Relaxed structures from a DFT study of interstitial Pt in As2Se3 (P21/c)

They can include metastable forms and reference structures, such as a clean host or a free molecule. Learned potentials proposed many of the starting structures, and made any amorphous part.

A periodic cell (As24PtSe36, charge +4), relaxed in r2SCAN+rVV10 with forces of up to 0.14 eV/Å left:
61
Lattice="0 9.9959 0 0.1042 0 12.0943 12.9675 0 0.0064" pbc="T T T"
As 3.719 6.612 0.097
As 12.511 6.834 0.107
As 8.041 6.768 0.154
Se 4.306 8.806 0.966
Se 8.633 8.822 1.209
Se 0.315 8.872 1.333
Se 6.228 1.95 1.44
Se 2.07 2.04 1.451
Se 10.575 1.981 1.466
Se 6.343 5.994 1.781
Se 2.304 5.753 1.878
Se 11.041 6.069 1.858
As 5.893 8.05 2.89
As 10.227 8.119 2.872
As 1.902 7.847 2.992
As 4.841 2.99 3.184
As 9.232 3.025 3.195
As 0.265 2.933 3.296
Se 12.88 0.739 4.221
Se 4.234 0.877 4.182
Se 8.655 0.929 4.216
Se 0.36 7 4.627
Se 4.58 7.013 4.602
Se 8.893 7.008 4.571
Se 10.985 3.741 4.785
Se 1.93 3.754 4.841
Se 6.414 3.793 4.828
As 2.661 1.695 5.844
As 11.391 1.636 5.927
As 7.099 1.769 5.899
As 10.298 8.205 6.19
As 1.764 8.252 6.237
As 5.997 8.329 6.168
Se 2.492 6.193 7.246
Se 6.42 6.226 7.303
Se 10.968 6.175 7.261
Se 4.065 2.946 7.453
Se 12.819 2.945 7.49
Se 8.493 2.969 7.525
Se 8.743 9.043 7.873
Se 0.199 9.084 7.9
Se 4.499 9.216 7.872
As 4.153 7.022 8.791
As 8.159 6.952 8.9
As 12.545 6.975 8.901
As 2.522 2.101 9.09
As 7.161 1.85 9.218
As 11.501 1.917 9.204
Se 6.338 3.898 10.228
Se 2.123 4.191 10.21
Se 11.057 3.975 10.31
Se 2.356 7.907 10.634
Se 6.809 8 10.622
Se 11.165 8.018 10.649
Se 4.113 1.081 10.751
Se 8.756 1.159 10.883
Se 0.117 1.149 11.12
As 9.346 3.217 11.931
As 4.874 3.124 11.98
As 0.708 3.341 11.995
Pt 2.266 9.974 12.088

A periodic cell (As24PtSe36, charge +2), relaxed in r2SCAN+rVV10:
61
Lattice="0 9.9959 0 0.1042 0 12.0943 12.9675 0 0.0064" pbc="T T T"
Pt 2.177 9.985 0.019
As 8.237 6.704 0.224
As 12.63 6.838 0.172
As 3.995 6.658 0.26
Se 4.649 8.753 1.25
Se 8.809 8.799 1.231
Se 1.898 2.096 1.307
Se 0.368 8.929 1.323
Se 10.488 2.049 1.439
Se 6.131 1.98 1.467
Se 2.441 5.867 1.95
Se 6.728 5.854 1.932
Se 11.187 6.06 1.943
As 10.382 8.133 2.934
As 1.988 7.974 3.011
As 6.211 7.975 2.958
As 0.235 2.938 3.247
As 4.723 2.993 3.196
As 9.143 3.071 3.176
Se 12.801 0.783 4.222
Se 4.11 0.874 4.169
Se 8.568 0.955 4.176
Se 4.691 7.004 4.619
Se 9.069 7.014 4.638
Se 0.464 7.076 4.663
Se 1.867 3.762 4.83
Se 10.879 3.794 4.764
Se 6.265 3.76 4.887
As 2.569 1.699 5.855
As 6.996 1.711 5.874
As 11.317 1.727 5.931
As 6.095 8.234 6.211
As 10.415 8.249 6.274
As 1.872 8.273 6.287
Se 2.577 6.209 7.308
Se 11.136 6.197 7.261
Se 6.535 6.166 7.376
Se 3.984 2.897 7.475
Se 8.346 2.947 7.505
Se 12.71 2.958 7.528
Se 4.619 9.191 7.921
Se 8.838 9.008 7.968
Se 0.325 9.088 7.971
As 4.212 7.037 8.889
As 12.681 6.967 8.95
As 8.269 6.889 8.966
As 2.46 1.995 9.124
As 7.027 1.833 9.209
As 11.197 1.983 9.193
Se 6.244 3.909 10.208
Se 2.007 4.104 10.183
Se 10.675 4.11 10.207
Se 6.922 7.905 10.709
Se 11.277 7.979 10.681
Se 4.087 1.049 10.808
Se 2.552 7.879 10.822
Se 8.596 1.153 10.913
Se 12.765 1.208 10.895
As 9.176 3.245 11.917
As 0.452 3.307 11.869
As 4.791 3.133 11.975

A periodic cell (As24PtSe36), relaxed in r2SCAN+rVV10:
61
Lattice="0 9.9959 0 0.1042 0 12.0943 12.9675 0 0.0064" pbc="T T T"
As 8.046 6.663 0.139
As 3.823 6.826 0.135
Se 8.837 8.639 1.232
Se 4.46 8.843 1.225
Se 0.103 8.924 1.263
Se 10.582 1.891 1.48
Se 6.245 2.035 1.473
Se 1.956 2.131 1.479
Pt 12.89 5.309 1.629
Se 10.499 5.425 1.928
Se 6.516 5.887 1.883
Se 2.292 6.014 2.001
As 10.324 7.647 2.878
As 6.035 8.028 2.894
As 1.698 8.218 2.947
As 9.189 2.93 3.207
As 4.885 3.075 3.212
As 0.532 3.169 3.154
Se 8.585 0.802 4.241
Se 4.229 0.977 4.209
Se 12.937 0.975 4.193
Se 4.598 7.062 4.617
Se 8.81 6.942 4.659
Se 0.325 7.158 4.651
Se 10.758 3.742 4.853
Se 6.484 3.793 4.873
Se 2.065 3.932 4.861
As 7.089 1.724 5.919
As 11.425 1.707 5.932
As 2.695 1.859 5.897
As 10.226 8.225 6.189
As 6.036 8.256 6.22
As 1.713 8.334 6.283
Se 10.915 6.18 7.237
Se 2.381 6.245 7.251
Se 6.614 6.178 7.268
Se 8.501 2.935 7.528
Se 4.13 3.034 7.515
Se 12.792 2.972 7.531
Se 4.555 9.13 7.947
Se 8.75 9.083 7.933
Se 0.115 9.085 7.952
As 12.471 6.939 8.906
As 3.983 6.989 8.899
As 8.191 6.957 8.94
As 2.704 2.047 9.244
As 7.092 1.938 9.25
As 11.417 1.904 9.258
Se 6.529 4.068 10.242
Se 2.12 4.158 10.246
Se 10.841 4.018 10.282
Se 2.63 8.11 10.621
Se 11.098 7.869 10.693
Se 6.777 7.965 10.663
Se 8.646 1.117 10.916
Se 12.984 1.141 10.913
Se 4.274 1.257 10.925
As 9.313 3.161 11.98
As 0.588 3.281 11.973
As 4.978 3.29 11.96
As 12.993 6.977 11.992

A periodic cell (As24PtSe36, charge -2), relaxed in r2SCAN+rVV10 with forces of up to 0.18 eV/Å left:
61
Lattice="0 9.9959 0 0.1042 0 12.0943 12.9675 0 0.0064" pbc="T T T"
As 3.81 6.777 0.106
As 8.073 6.806 0.102
As 12.38 6.675 0.158
Se 4.416 8.873 1.115
Se 8.779 8.844 1.159
Se 12.965 8.778 1.178
Se 10.505 2.032 1.447
Se 6.215 2.083 1.41
Pt 2.788 3.409 1.457
Se 6.539 5.972 1.814
Se 10.824 5.847 1.851
Se 2.461 5.903 1.897
Se 1.829 1.19 1.954
As 5.97 8.101 2.799
As 10.301 7.989 2.851
As 1.558 8.215 2.893
As 4.738 2.859 3.113
As 9.171 3.03 3.198
As 0.347 2.481 3.26
Se 8.502 0.943 4.197
Se 4.358 0.792 4.329
Se 4.565 7.099 4.521
Se 12.613 0.583 4.593
Se 0.253 6.97 4.552
Se 8.85 7.001 4.554
Se 10.808 3.77 4.843
Se 6.245 3.881 4.762
Se 1.882 3.602 4.851
As 6.993 1.868 5.884
As 2.751 1.678 5.954
As 11.176 1.772 6.148
As 1.588 8.25 6.136
As 5.987 8.311 6.141
As 10.278 8.204 6.174
Se 2.324 6.203 7.149
Se 10.893 6.134 7.243
Se 6.57 6.235 7.179
Se 4.143 3.022 7.432
Se 8.468 3.134 7.361
Se 12.762 2.95 7.617
Se 8.776 9.095 7.831
Se 0.082 9.039 7.908
Se 4.45 9.128 7.861
As 8.156 6.905 8.878
As 12.49 6.908 8.894
As 3.864 6.994 8.853
As 2.738 2.007 9.183
As 7.045 2.358 9.195
As 11.612 1.978 9.534
Se 2.266 4.257 9.971
Se 6.841 4.501 10.152
Se 10.841 4.12 10.331
Se 11.124 7.936 10.631
Se 2.433 7.955 10.593
Se 6.818 8.043 10.581
Se 4.314 1.242 10.815
Se 8.55 1.305 10.828
Se 0.35 1.451 11.174
As 9.196 3.315 11.932
As 4.77 3.314 11.98
As 1.053 3.668 11.976

A periodic cell (As24PtSe36, charge -4), relaxed in r2SCAN+rVV10 with forces of up to 0.10 eV/Å left:
61
Lattice="0 9.9959 0 0.1042 0 12.0943 12.9675 0 0.0064" pbc="T T T"
As 3.748 6.74 0.114
As 8.058 6.812 0.092
As 12.398 6.806 0.154
Se 4.424 8.828 1.124
Se 8.72 8.862 1.169
Se 12.967 8.887 1.232
Pt 2.865 3.53 1.34
Se 6.307 2.043 1.433
Se 10.577 2.07 1.454
Se 2.346 5.921 1.848
Se 6.555 5.92 1.794
Se 10.843 5.905 1.826
Se 2.19 1.177 1.993
As 5.913 8.021 2.826
As 10.274 8.024 2.843
As 4.665 2.82 3.04
As 1.564 8.314 2.952
As 0.667 2.493 3.229
As 9.221 3.056 3.202
Se 8.562 0.964 4.195
Se 4.503 6.976 4.512
Se 12.753 0.624 4.559
Se 0.256 7.005 4.571
Se 8.855 7.023 4.558
Se 4.676 0.528 4.707
Se 6.257 3.916 4.675
Se 10.898 3.795 4.805
Se 2.159 3.505 4.886
As 6.965 1.911 5.823
As 2.967 1.526 6.042
As 11.273 1.79 6.09
As 1.632 8.24 6.148
As 5.876 8.31 6.099
As 10.232 8.26 6.192
Se 6.482 6.148 7.212
Se 2.285 6.16 7.175
Se 8.613 3.156 7.343
Se 10.906 6.191 7.252
Se 4.245 3.015 7.5
Se 12.831 2.971 7.59
Se 8.682 9.101 7.798
Se 4.399 9.046 7.883
Se 0.115 9.087 7.894
As 8.064 6.824 8.842
As 3.861 6.905 8.876
As 12.479 6.976 8.909
As 7.178 2.358 9.11
As 2.816 2.027 9.218
As 11.61 2.032 9.481
Se 2.257 4.265 9.954
Se 6.831 4.46 10.145
Se 10.826 4.164 10.28
Se 2.44 7.959 10.584
Se 6.763 7.996 10.575
Se 11.1 8.034 10.624
Se 4.405 1.232 10.816
Se 8.654 1.295 10.787
Se 0.336 1.494 11.141
As 9.246 3.295 11.927
As 1.013 3.703 11.948
As 4.947 3.256 12.032

A periodic cell (As24PtSe36, charge -3, net moment 1 μB), relaxed in r2SCAN+rVV10 with forces of up to 0.16 eV/Å left:
61
Lattice="0 9.9959 0 0.1042 0 12.0943 12.9675 0 0.0064" pbc="T T T"
As 3.803 6.739 0.112
As 8.062 6.795 0.11
As 12.364 6.667 0.16
Se 4.405 8.848 1.115
Se 8.757 8.839 1.171
Se 12.965 8.777 1.176
Se 6.216 2.058 1.441
Pt 2.757 3.4 1.414
Se 10.538 2.039 1.452
Se 6.529 5.955 1.825
Se 1.868 1.148 1.938
Se 10.815 5.849 1.866
Se 2.44 5.865 1.883
As 5.953 8.086 2.807
As 10.285 7.993 2.865
As 1.562 8.249 2.901
As 4.719 2.868 3.126
As 0.45 2.542 3.196
As 9.197 3.063 3.199
Se 8.559 0.954 4.22
Se 4.371 0.769 4.359
Se 0.238 6.99 4.546
Se 4.549 7.084 4.53
Se 12.635 0.626 4.589
Se 8.833 7.026 4.569
Se 10.84 3.814 4.8
Se 6.311 3.898 4.769
Se 1.936 3.594 4.868
As 7.027 1.882 5.88
As 2.772 1.66 5.975
As 11.191 1.784 6.111
As 1.549 8.279 6.139
As 5.973 8.317 6.136
As 10.286 8.235 6.186
Se 2.287 6.218 7.151
Se 6.571 6.242 7.184
Se 10.867 6.13 7.264
Se 4.171 3.016 7.439
Se 8.49 3.143 7.378
Se 12.768 2.971 7.602
Se 8.78 9.116 7.821
Se 12.997 9.038 7.907
Se 4.443 9.119 7.869
As 8.148 6.883 8.887
As 12.467 6.88 8.903
As 3.837 6.982 8.851
As 2.752 2.009 9.183
As 7.053 2.388 9.205
As 11.591 1.99 9.485
Se 2.268 4.25 9.968
Se 6.816 4.534 10.144
Se 10.825 4.122 10.315
Se 2.42 7.933 10.605
Se 11.102 7.93 10.634
Se 6.808 8.03 10.59
Se 4.314 1.201 10.8
Se 8.552 1.315 10.835
Se 0.324 1.444 11.126
As 0.994 3.657 11.944
As 4.789 3.249 12.007
As 9.226 3.301 11.957

A periodic cell (As24PtSe36, charge -1, net moment 1 μB), relaxed in r2SCAN+rVV10 with forces of up to 0.11 eV/Å left:
61
Lattice="0 9.9959 0 0.1042 0 12.0943 12.9675 0 0.0064" pbc="T T T"
As 8.071 6.667 0.118
As 3.794 6.856 0.092
Se 8.867 8.623 1.244
Se 4.452 8.85 1.218
Se 0.079 8.972 1.306
Se 10.583 1.876 1.496
Se 6.223 2.055 1.483
Se 1.97 2.19 1.491
Pt 12.925 5.309 1.627
Se 6.514 5.874 1.841
Se 10.515 5.371 1.929
Se 2.296 6.029 1.963
As 10.355 7.594 2.873
As 6.031 8.008 2.865
As 1.645 8.207 2.973
As 0.465 3.219 3.146
As 9.225 2.928 3.242
As 4.852 3.086 3.221
Se 4.197 0.986 4.211
Se 8.564 0.799 4.263
Se 0.112 0.788 4.378
Se 0.334 7.031 4.647
Se 4.601 7.061 4.595
Se 8.83 6.902 4.651
Se 2.029 3.968 4.845
Se 10.829 3.644 4.891
Se 6.465 3.803 4.873
As 7.066 1.735 5.927
As 2.631 1.869 5.878
As 11.496 1.588 5.974
As 10.26 8.192 6.165
As 1.631 8.343 6.249
As 6.058 8.272 6.172
Se 10.914 6.149 7.245
Se 6.622 6.202 7.248
Se 2.396 6.276 7.256
Se 8.49 2.937 7.535
Se 4.128 3.069 7.49
Se 12.797 2.947 7.571
Se 8.774 9.089 7.888
Se 4.574 9.184 7.862
Se 13.031 9.073 7.962
As 12.454 6.928 8.932
As 8.209 6.975 8.913
As 3.992 7.054 8.87
As 2.718 2.096 9.222
As 11.428 1.892 9.299
As 7.065 1.966 9.258
Se 2.146 4.203 10.237
Se 10.826 4.017 10.299
Se 6.529 4.095 10.262
Se 6.811 7.983 10.647
Se 2.624 8.149 10.573
Se 11.047 7.871 10.688
Se 8.607 1.115 10.929
Se 13.009 1.141 10.937
Se 4.28 1.272 10.906
As 9.31 3.149 11.995
As 0.621 3.301 11.986
As 4.952 3.303 11.963
As 12.954 7.04 12.003

A periodic cell (As24PtSe36, charge +1, net moment 1 μB), relaxed in r2SCAN+rVV10 with forces of up to 0.14 eV/Å left:
61
Lattice="0 9.9959 0 0.1042 0 12.0943 12.9675 0 0.0064" pbc="T T T"
Pt 2.171 9.982 0.021
As 8.225 6.703 0.2
As 12.603 6.806 0.167
As 3.947 6.665 0.261
Se 4.615 8.762 1.242
Se 8.833 8.793 1.2
Se 0.326 8.896 1.28
Se 1.853 2.115 1.388
Se 6.151 2.002 1.472
Se 10.507 2.078 1.47
Se 6.744 5.836 1.926
Se 2.383 5.862 1.948
Se 11.133 6.023 1.932
As 6.19 7.966 2.925
As 10.398 8.115 2.909
As 1.925 7.992 2.974
As 4.741 3.014 3.197
As 9.09 3.071 3.19
As 0.329 3.071 3.264
Se 4.126 0.894 4.165
Se 8.53 0.935 4.17
Se 12.812 0.908 4.189
Se 4.717 7.001 4.614
Se 9.057 7.035 4.622
Se 0.414 7.07 4.632
Se 1.951 3.808 4.887
Se 6.292 3.776 4.891
Se 10.679 3.812 4.873
As 2.604 1.719 5.875
As 6.985 1.712 5.884
As 11.299 1.74 5.921
As 6.113 8.224 6.221
As 1.841 8.247 6.26
As 10.427 8.255 6.257
Se 2.495 6.162 7.252
Se 6.733 6.153 7.271
Se 11.121 6.192 7.252
Se 4.03 2.897 7.503
Se 8.355 2.93 7.519
Se 12.693 2.965 7.529
Se 8.881 9.025 7.972
Se 0.319 9.067 7.971
Se 4.6 9.053 7.954
As 4.117 6.891 8.877
As 12.671 6.949 8.948
As 8.322 6.89 8.954
As 7.017 1.853 9.236
As 2.52 1.973 9.16
As 11.222 1.998 9.219
Se 6.278 3.944 10.211
Se 2.059 4.099 10.192
Se 10.668 4.128 10.219
Se 6.905 7.883 10.675
Se 11.261 7.963 10.672
Se 2.593 7.852 10.75
Se 4.119 1.072 10.855
Se 8.579 1.167 10.945
Se 12.799 1.207 10.903
As 0.495 3.304 11.882
As 9.187 3.257 11.943
As 4.81 3.16 11.976

A periodic cell (As24PtSe36, charge +3, net moment 1 μB), relaxed in r2SCAN+rVV10 with forces of up to 0.17 eV/Å left:
61
Lattice="0 9.9959 0 0.1042 0 12.0943 12.9675 0 0.0064" pbc="T T T"
As 12.519 6.848 0.111
As 3.816 6.637 0.161
As 8.092 6.738 0.157
Se 4.429 8.779 1.1
Se 8.676 8.806 1.197
Se 0.308 8.899 1.31
Se 6.216 1.942 1.447
Se 10.571 2.005 1.448
Se 2.003 2.063 1.386
Se 6.494 5.892 1.826
Se 2.32 5.791 1.883
Se 11.06 6.056 1.864
As 6.003 7.983 2.889
As 10.261 8.115 2.874
As 1.899 7.891 2.981
As 4.826 2.981 3.183
As 9.215 3.04 3.176
As 0.285 2.934 3.273
Se 12.867 0.763 4.227
Se 4.211 0.871 4.177
Se 8.646 0.939 4.202
Se 0.361 7.018 4.619
Se 4.595 6.983 4.585
Se 8.94 6.995 4.576
Se 1.94 3.755 4.83
Se 6.386 3.777 4.845
Se 10.948 3.764 4.773
As 2.656 1.7 5.853
As 7.078 1.746 5.89
As 11.389 1.692 5.94
As 10.314 8.222 6.198
As 1.768 8.255 6.229
As 6.001 8.271 6.154
Se 11 6.189 7.246
Se 2.485 6.202 7.256
Se 6.452 6.2 7.317
Se 4.059 2.938 7.465
Se 8.45 2.974 7.514
Se 12.799 2.979 7.507
Se 8.749 9.028 7.887
Se 0.215 9.088 7.905
Se 4.517 9.194 7.866
As 4.136 7.023 8.815
As 8.177 6.931 8.918
As 12.565 6.979 8.906
As 2.522 2.064 9.105
As 7.13 1.855 9.217
As 11.389 1.981 9.205
Se 6.322 3.911 10.224
Se 2.108 4.169 10.198
Se 10.9 4.074 10.265
Se 6.818 7.968 10.642
Se 11.176 8.023 10.641
Se 2.423 7.892 10.7
Se 4.119 1.058 10.775
Se 8.714 1.166 10.895
Se 12.959 1.174 10.992
As 9.298 3.235 11.933
As 0.616 3.315 11.92
As 4.867 3.113 11.978
Pt 2.265 9.978 12.088

A periodic cell (As24PtSe36), relaxed in r2SCAN+rVV10 with forces of up to 0.26 eV/Å left:
61
Lattice="0 9.9959 0 0.1042 0 12.0943 12.9675 0 0.0064" pbc="T T T"
As 12.559 6.939 0.134
As 3.804 6.792 0.162
Pt 7.641 4.492 0.957
Se 8.54 8.459 1.24
Se 4.534 8.803 1.241
Se 0.16 8.976 1.226
Se 6.27 2.192 1.417
Se 10.635 2.003 1.539
Se 1.925 2.175 1.475
Se 2.195 6.011 1.849
Se 11.099 5.991 1.86
Se 5.826 5.588 2.099
As 6.005 7.846 2.939
As 10.292 8.038 2.851
As 1.733 8.139 2.874
As 9.137 3.076 3.189
As 0.549 3.181 3.228
As 4.793 3.048 3.263
Se 4.267 0.859 4.2
Se 8.615 0.897 4.178
Se 12.903 1.039 4.182
Se 9.013 6.982 4.63
Se 0.316 7.136 4.594
Se 4.442 7.098 4.699
Se 6.46 3.745 4.861
Se 2.162 3.856 4.9
Se 10.668 3.883 4.913
As 2.749 1.748 5.894
As 7.056 1.653 5.886
As 11.375 1.824 5.908
As 5.957 8.244 6.216
As 10.386 8.249 6.214
As 1.735 8.325 6.206
Se 6.574 6.155 7.207
Se 11.161 6.23 7.255
Se 2.321 6.271 7.294
Se 4.167 2.931 7.521
Se 8.437 2.864 7.525
Se 12.776 3.025 7.546
Se 8.791 9.001 7.89
Se 0.218 9.219 7.899
Se 4.534 9.141 7.978
As 8.254 6.825 8.81
As 12.656 7.113 8.946
As 3.905 7.037 8.966
As 7.041 1.8 9.221
As 2.698 1.963 9.217
As 11.383 1.995 9.253
Se 6.395 3.954 10.067
Se 2.175 4.127 10.192
Se 10.701 4.124 10.218
Se 11.228 8.139 10.627
Se 6.971 7.612 10.685
Se 2.517 8.101 10.66
Se 4.2 1.153 10.942
Se 8.602 1.085 10.966
Se 12.946 1.277 10.953
As 4.872 3.27 11.832
As 0.638 3.362 11.928
As 9.377 3.102 11.97
As 8.709 6.423 12.045

A periodic cell (As24PtSe36, net moment 2 μB), relaxed in r2SCAN+rVV10 with forces of up to 0.23 eV/Å left:
61
Lattice="0 9.9959 0 0.1042 0 12.0943 12.9675 0 0.0064" pbc="T T T"
As 12.514 6.904 0.108
As 3.796 6.755 0.185
Pt 7.549 4.479 0.673
Se 8.485 8.478 1.218
Se 4.514 8.784 1.216
Se 0.138 8.941 1.191
Se 6.271 2.129 1.442
Se 1.901 2.098 1.46
Se 10.589 1.914 1.683
Se 11.02 5.972 1.823
Se 2.184 5.973 1.857
Se 5.961 5.559 2.164
As 10.252 8.031 2.815
As 5.998 7.865 2.908
As 1.694 8.109 2.855
As 0.55 3.115 3.218
As 4.785 2.992 3.282
As 9.148 3.001 3.272
Se 4.288 0.819 4.235
Se 12.924 0.985 4.203
Se 8.579 0.876 4.342
Se 8.989 6.988 4.605
Se 0.282 7.109 4.578
Se 4.456 7.083 4.676
Se 6.4 3.744 4.904
Se 2.182 3.821 4.868
Se 10.702 3.867 4.924
As 2.752 1.73 5.909
As 11.444 1.823 5.937
As 7.017 1.696 6.008
As 5.965 8.234 6.199
As 1.697 8.308 6.198
As 10.377 8.298 6.152
Se 6.632 6.159 7.184
Se 11.079 6.259 7.229
Se 2.294 6.242 7.267
Se 4.139 2.935 7.55
Se 12.905 3.058 7.472
Se 8.418 2.979 7.577
Se 8.811 9.064 7.843
Se 0.189 9.191 7.885
Se 4.528 9.09 7.97
As 8.285 6.894 8.781
As 3.899 6.971 8.929
As 12.599 7.061 8.917
As 2.677 1.939 9.235
As 11.414 2.201 9.192
As 7.084 1.949 9.332
Se 10.897 4.367 10.08
Se 2.218 4.098 10.235
Se 6.462 4.091 10.39
Se 6.958 7.699 10.625
Se 11.23 8.159 10.613
Se 2.526 8.004 10.653
Se 4.247 1.102 10.91
Se 8.641 1.125 10.945
Se 12.891 1.319 10.917
As 0.622 3.352 11.941
As 8.695 6.502 11.941
As 9.537 3.132 11.963
As 4.761 3.164 11.954

A periodic cell (As24PtSe36, charge -2), relaxed in r2SCAN+rVV10:
61
Lattice="0 9.9959 0 0.1042 0 12.0943 12.9675 0 0.0064" pbc="T T T"
As 12.419 6.821 0.142
As 3.866 6.603 0.157
As 8.158 6.753 0.159
Se 4.42 8.72 1.158
Se 0.194 8.832 1.191
Se 8.714 8.867 1.159
Se 6.384 2.1 1.31
Se 1.822 2.002 1.407
Se 10.543 2.194 1.467
Se 6.63 5.864 1.849
Se 2.355 5.817 1.869
Se 10.893 6.018 1.871
As 6.09 8.072 2.775
As 10.312 8.149 2.844
As 1.756 7.993 2.948
As 4.778 2.775 3.083
As 0.584 3.083 3.187
As 9.091 3.181 3.167
Se 4.95 0.548 3.977
Se 8.614 1.032 4.144
Se 12.679 1.036 4.166
Se 0.294 6.876 4.51
Se 4.638 7.138 4.605
Se 8.92 7.156 4.568
Se 2.345 3.328 4.805
Se 6.233 3.783 4.783
Se 10.624 4.05 4.837
Pt 3.105 9.29 5.015
As 6.999 1.773 5.842
As 11.232 2.003 5.908
As 2.077 1.216 6.027
As 10.346 8.437 6.191
As 1.562 7.89 6.322
As 6.115 8.243 6.301
Se 2.771 5.831 7.044
Se 6.842 6.132 7.169
Se 11.059 6.417 7.231
Se 3.953 2.329 7.404
Se 8.41 3.061 7.456
Se 12.668 3.188 7.496
Se 8.764 9.146 7.933
Se 12.563 9.739 7.894
Se 4.597 8.861 8.074
As 12.558 7.563 8.814
As 4.034 6.652 8.882
As 8.342 6.972 8.9
As 7.082 1.963 9.171
As 11.304 2.03 9.184
As 2.646 1.696 9.301
Se 2.148 3.933 10.13
Se 6.414 4.067 10.115
Se 10.832 4.258 10.266
Se 2.558 7.702 10.569
Se 6.848 7.916 10.605
Se 11.079 8.079 10.71
Se 8.704 1.295 10.849
Se 4.342 1.113 10.938
Se 12.788 1.267 10.937
As 4.965 3.223 11.883
As 0.593 3.313 11.896
As 9.277 3.392 11.888

A periodic cell (As24PtSe36, charge -3, net moment 1 μB), relaxed in r2SCAN+rVV10:
61
Lattice="0 9.9959 0 0.1042 0 12.0943 12.9675 0 0.0064" pbc="T T T"
As 3.783 6.844 0.124
As 8.129 6.826 0.127
As 12.385 6.707 0.153
Se 4.453 8.876 1.191
Se 0.051 8.764 1.255
Se 8.769 8.839 1.272
Se 2.139 1.861 1.444
Se 10.617 1.921 1.495
Se 6.298 2.031 1.499
Pt 0.349 4.979 1.577
Se 10.885 5.748 1.81
Se 6.556 5.925 1.83
Se 2.458 6.046 2.074
As 5.967 8.015 2.889
As 10.288 8.02 2.931
As 1.604 8.192 2.988
As 0.597 3 3.054
As 4.838 3.032 3.191
As 9.353 3.007 3.265
Se 4.26 0.911 4.209
Se 8.641 0.929 4.293
Se 0.258 6.963 4.6
Se 4.51 7.024 4.57
Se 8.823 6.957 4.551
Se 0.25 0.548 4.729
Se 11.07 3.683 4.798
Se 2.09 3.83 4.781
Se 6.413 3.855 4.835
As 2.665 1.76 5.876
As 7.082 1.837 5.944
As 11.586 1.628 6.042
As 10.233 8.208 6.118
As 5.908 8.242 6.231
As 1.486 8.282 6.264
Se 10.765 6.132 7.205
Se 2.131 6.148 7.344
Se 6.551 6.232 7.282
Se 4.228 3.039 7.448
Se 8.511 3.074 7.508
Se 12.88 3.001 7.62
Se 8.612 9.197 7.67
Se 12.866 9.04 7.919
Se 4.328 9.094 7.89
As 3.748 6.927 8.903
As 8.309 7.126 8.899
As 12.139 6.991 9.017
As 2.861 2.056 9.176
As 11.449 1.966 9.319
As 7.122 2.074 9.25
Se 2.345 4.149 10.24
Se 6.547 4.162 10.302
Se 10.56 8.161 10.344
Se 10.916 4.124 10.385
Se 6.824 8.034 10.635
Se 2.389 7.965 10.678
Se 4.461 1.194 10.815
Se 12.942 1.078 10.902
Se 8.676 1.24 10.913
As 4.986 3.217 11.964
As 9.367 3.259 12.027
As 0.892 3.198 12.053

A periodic cell (As24PtSe36, charge -4), relaxed in r2SCAN+rVV10 with forces of up to 0.11 eV/Å left:
61
Lattice="0 9.9959 0 0.1042 0 12.0943 12.9675 0 0.0064" pbc="T T T"
As 7.969 6.791 0.123
As 3.736 6.641 0.152
As 12.439 6.728 0.165
Se 8.635 8.869 1.145
Se 4.295 8.711 1.248
Se 0.222 8.754 1.181
Se 2.081 1.911 1.363
Se 6.295 2.108 1.449
Se 10.486 2.215 1.545
Se 2.16 5.725 1.745
Se 6.494 5.811 1.858
Se 10.864 6.035 1.895
As 10.319 8.25 2.767
As 1.746 7.925 2.88
As 5.885 7.899 2.911
As 4.83 3.183 3.103
As 8.944 3.266 3.214
As 0.632 2.438 3.286
Se 8.374 1.048 4.023
Se 0.624 0.257 4.211
Se 4.581 0.74 4.416
Se 0.4 6.777 4.588
Se 4.546 6.893 4.636
Se 9.031 7.608 4.67
Se 2.162 3.537 4.834
Se 6.303 3.92 4.774
Se 10.29 4.131 4.986
As 11.524 2.111 5.729
As 6.793 1.667 5.78
As 2.873 1.497 5.925
As 10.931 8.787 6.01
As 1.858 7.985 6.145
As 5.982 8.352 6.166
Pt 9.899 0.739 6.957
Se 2.426 5.95 7.277
Se 10.68 6.68 7.254
Se 8.493 2.906 7.442
Se 6.717 6.175 7.363
Se 4.238 2.893 7.519
Se 12.784 3.129 7.542
Se 0.338 8.978 7.834
Se 4.393 8.999 7.867
Se 7.993 9.497 7.926
As 3.997 6.818 8.909
As 12.438 6.953 8.863
As 8.14 7.194 8.959
As 11.333 2.018 9.124
As 2.837 1.906 9.238
As 7.069 1.962 9.214
Se 2.202 4.02 10.229
Se 6.566 4.194 10.196
Se 10.787 4.161 10.267
Se 2.493 7.845 10.577
Se 6.594 7.974 10.731
Se 11.202 8.024 10.653
Se 8.712 1.23 10.842
Se 4.416 1.188 10.911
Se 12.939 1.155 10.851
As 5.055 3.294 11.92
As 9.223 3.317 11.923
As 0.708 3.141 11.952
